DFT results

Compound & Symmetry & System & Method & Remark & Result & experimental value \\
\hline
D019 MoCo3 & P63/mmc & +0.5% biaxial strain in the (0001) plane & PBEsol+SOC & - & magnetic moment per atom 0.21 μB per atom & - \\
CdSe & Fm-3m & +0.75% uniaxial strain along [001] & AM05 & - & cell volume per atom 22.6 Å³/atom & unstrained CdSe (P63mc): volume 28.05 Å³/atom (diffraction) \\
BaSnO$_3$ & P2$_1$/m & - & r2SCAN & doubtful & harmonic mean of the directional hole effective masses 3.130 m_e & - \\
NbTaIr$_6$ & P$\bar{6}$m2 & - & PBEsol & - & D(E) averaged from about 0.2 eV below to about 0.2 eV above E$_F$ 0.366 states/eV per atom & - \\
Nb$_2$Se & P4/nmm & -1% biaxial strain parallel to (001) & HSE06+D3(BJ) & - & cell volume per atom 17.0 Å³/atom & unstrained Nb2Se (C2/m): volume 18.51 Å³/atom (diffraction) \\
SrMnSb$_2$ & P4/nmm & +0.75% biaxial strain parallel to (001) & LDA & - & magnetic moment per atom 0.00 μB per atom & - \\
AtIBr$_2$ & Cmc2$_1$ & - & rVV10 & - & harmonic mean of the directional hole effective masses 1.324 m_e & - \\
YMnIn & C2/m & - & PBEsol & - & compression modulus 85 GPa & - \\
YSc$_2$AlN$_4$ & Pmmm & - & PET-OMat-S (machine-learned potential) & without LO-TO splitting & ω$_{max}$(Γ) 630 cm^-1 & - \\
rhombohedral RbK4CuAs2 & R-3m & - & AM05 & - & computed E$_g$^dir 0.816 eV & - \\
La$_2$CuIrAs$_2$O$_2$ & P$\bar{4}$m2 & - & r2SCAN & - & computed band-gap energy 0.00 eV & - \\
Zr$_5$Ru$_4$In & P4/mmm & - & PET-OMat-S (machine-learned potential) & - & cell volume per atom 18.5 Å³/atom & - \\
Si$_4$Ge$_3$Sn & Pmm2 & +4.5% biaxial strain parallel to (010) & GFN1-xTB (tight binding) & - & cell volume per atom 25.5 Å³/atom & - \\
SmCoGe & P4/nmm & - & PBEsol & - & density 8.449 g/cm3; ⟨d$_{NN}$⟩ 2.573 Å; a 3.974 Å; c-axis length 7.018 Å; avg. NN distance at the Co site (4 neighbors) 2.358 Å & - \\
NbRhNi$_2$ & P4/mmm & - & PET-OMat-S (machine-learned potential) & - & compression modulus 219 GPa & - \\
Mg$_3$Y$_3$Au$_2$Cu & P$\bar{6}$2m & - & r2SCAN & - & D(E) averaged from about 0.2 eV below to about 0.2 eV above E$_F$ 0.717 states/eV per atom & - \\
Ca$_2$WSeO$_8$ & P2/c & under uniaxial strain of +2.25% in the [100] direction, other dimensions fixed & N12-SX & - & computed E$_g$^dir 5.949 eV & - \\
NaBaZnBi & F$\bar{4}$3m & - & r2SCAN & - & cell volume per atom 32.6 Å³/atom & - \\
PdCo3SiGe3 & Cm & -2.4% biaxial strain in the (100) plane & r2SCAN & - & D(E) averaged from about 0.2 eV below to about 0.2 eV above E$_F$ 0.465 states/eV per atom; elastic strain energy 10.33 meV per atom; avg. in-plane stress (+ = tension) -5.407 GPa & - \\
PtCo$_3$Al$_4$ & P4/mmm & - & optB88-vdW & - & D(E) averaged from about 0.2 eV below to about 0.2 eV above E$_F$ 0.375 states/eV per atom & - \\
Au$_2$Ag$_6$Bi & Immm & - & PBEsol & - & lowest q = 0 optical phonon frequency ν$_{opt}$ (minus sign if imaginary) 41.43 cm^-1 & - \\
NaBi$_2$ & Fd$\bar{3}$m & - & MACE-MPA-0 (machine-learned potential) & - & cell volume per atom 34.1 Å³/atom & - \\
Ag$_2$Ta$_2$Se$_5$S & Cm & uniaxial strain ε = +1% along [010] & PBEsol & - & cell volume per atom 20.3 Å³/atom & - \\
Pt7Si & Fm-3m & - & SCAN & - & cell volume per atom 14.5 Å³/atom & - \\